Calculated properties

At the MACE-MPA-0 (machine-learned potential) level, orthorhombic W₇Co in Cmmm shows an E_f of 0.12 eV/atom. At the PBEsol level, orthorhombic Ti₃Pt₃Ga₂B in Amm2 (remark: doubtful) shows a b-axis length of 11.44 Å. At the r2SCAN level, trigonal CSi₅ in P3m1 shows a DOS within ~0.2 eV of EF of 0.064 states/eV per atom, a Hill shear modulus of 73.29 GPa, a modulus of elasticity (Hill average) of 179.6 GPa, a second-order elastic constant C11 of 189.7 GPa, a second-order elastic constant C12 of 55.44 GPa and a second-order elastic constant C13 of 55.09 GPa. According to CHGNet 0.3.0 (machine-learned potential), cubic Rh in Fm-3m has an atomic volume of 14.2 Å³ per atom. As measured, it has a volume of 13.75 Å³/atom (diffraction). According to rVV10, trigonal Lu₂Ge₂O₅ in P-3m1 has a computed minimum vertical band gap of 0.909 eV. At the PBEsol level, Ag5SbS4 in Cmc21 (-1% biaxial strain in the (010) plane) shows an average electron effective mass of 0.48 mₑ. According to PET-OMat-S+D3(BJ) (machine-learned potential), zinc-blende CdS in F-43m has a longitudinal wave velocity of the polycrystalline aggregate of 4.112 km s⁻¹, a shear sound speed (polycrystalline) of 1.900 km s⁻¹ and a Debye temperature (elastic) of 217.4 K. Experiment gives CdS (P63mc) a longitudinal speed of sound of 4.5 km/s (300 K). Experiment gives CdS (hexagonal, point group 6mm, P63mc) a transverse speed of sound of 1800 m/s (single crystal, shear mode). Experiment gives CdS (wurtzite, P63mc) a Debye temperature of 219 K (0 K). At the MACE-MPA-0 (machine-learned potential) level, CaMn2Si4O12 in C2 shows an atomic volume of 11.7 Å³ per atom. According to PBEsol, Hf2ZrTi3N6 in Cm (-1% biaxial strain in the (001) plane) has a maximum distance from Ti to its first-shell neighbors of 2.262 Å and a strain perpendicular to the (001) plane of 0.704 %. According to WC, double perovskite Ba₂CaOsO₆ (+1% biaxial strain in the (111) plane, other dimensions held) (remark: not the ground state) has a magnetic moment per atom of 0.16 μB/atom. At the PBE level, orthorhombic HfTi₄C₂N₃ in Imm2 (+2% biaxial strain in the (001) plane, other dimensions held) shows a computed band gap of 0.00 eV. At the PET-MAD-S 1.6 (machine-learned potential) level, trigonal InBAlN₃ in P3m1 (remark: without LO-TO splitting) shows a highest Γ-point phonon frequency of 1210 cm^-1. At the PBE level, monoclinic BaBiO₃ in C2/m shows an atomic volume of 17.1 Å³ per atom. As measured, it has a volume of 16.35 Å³/atom (diffraction). At the PBE level, monoclinic ZnCr₂O₂Se₂ in Cm (spins ferromagnetic) shows a computed band gap of 0.41 eV. At the SCAN level, trigonal Sc₂InN₃ in P-3m1 shows a computed band gap of 0.89 eV. At the PBE+D3(BJ) level, orthorhombic MgZnCu in Imma shows an atomic volume of 14.7 Å³ per atom. According to PBE+D3(BJ), trigonal Mo₂SSe₂Te in P3m1 has a computed band gap of 0.36 eV. According to SevenNet-l3i5 (machine-learned potential), Sr2MnCoO6 in P4/mmm (-3% uniaxial strain along [110]) has an atomic volume of 11.9 Å³ per atom. According to LDA, WMoTe4 in Pmmn (+1.5% uniaxial strain along [001], other dimensions held) has a computed minimum vertical band gap of 0.859 eV. At the r2SCAN+D3(BJ) level, trigonal ordered MoS₀.₅Se₁.₅ in P-3m1 (+1.5% biaxial strain in the (0001) plane, other dimensions held) shows a mean nearest-neighbour distance of 2.497 Å, a shortest Mo–neighbor distance in the first coordination shell of 2.429 Å and a maximum distance from Mo to its first-shell neighbors of 2.537 Å. At the PBEsol level, tetragonal KCsClI in P4/mmm (remark: doubtful) shows a harmonic mean of the directional hole effective masses of 0.979 mₑ. According to r2SCAN, tetragonal Pb₃SnTe₄ in P4/mmm (-1.2% biaxial strain in the (001) plane) has a computed minimum vertical band gap of 0.554 eV. According to PBEsol, CaYAsS in P4/mmm has a bulk modulus of 72 GPa. At the PET-OMAD-S (machine-learned potential) level, rhombohedral Cr₂VWMn₄ in R-3m (+2.25% biaxial strain in the (0001) plane) shows an E_strained − E_unstrained of 10.46 meV atom⁻¹ and a mean in-plane stress σ∥ (positive = tensile) of 6.556 GPa. According to MACE-MPA-0 (machine-learned potential), tetragonal Ba₂TaOsO₆ in P4/mmm has a min. optical phonon freq. at Γ (imag. as negative) of 91.53 cm^-1. According to MACE-MPA-0 (machine-learned potential), rhombohedral Li₂Pd₃SSe₈ in R-3m has an E_f of -0.31 eV/atom. At the PBE level, rhombohedral CdZn₄S₄Se in R3m (+2.25% shear strain between [1-100] and [0001]) shows a harmonic mean of the directional hole effective masses of 0.411 mₑ, an E_strained − E_unstrained of 0.767 meV atom⁻¹ and a shear stress component of 0.496 GPa. According to PET-MAD-S 1.6 (machine-learned potential), orthorhombic Ta₂Si₂CGe₃ in Cmm2 has a Hill shear modulus of 14.85 GPa, a modulus of elasticity (Hill average) of 42.28 GPa, a VRH Poisson's ratio of 0.424, a longitudinal wave velocity of the polycrystalline aggregate of 3.721 km s⁻¹, a shear sound speed (polycrystalline) of 1.352 km s⁻¹ and a Debye temperature (elastic) of 179.3 K. According to WC, trigonal Zr₂TaN₃ in P-3m1 has a DOS within ~0.2 eV of EF of 0.358 states/eV per atom. At the PET-OMAD-S (machine-learned potential) level, rhombohedral Y₂ScInN₄ in R-3m shows an E_f of -1.40 eV/atom. According to rev-vdW-DF2, hexagonal GeSb₄Te₇ in P-3m1 (remark: doubtful: the gap is so narrow that the bands may be crossed or inverted) has a computed minimum vertical band gap of 0.137 eV. At the LDA level, trigonal InGaNAs in P3m1 shows an atomic volume of 18.1 Å³ per atom.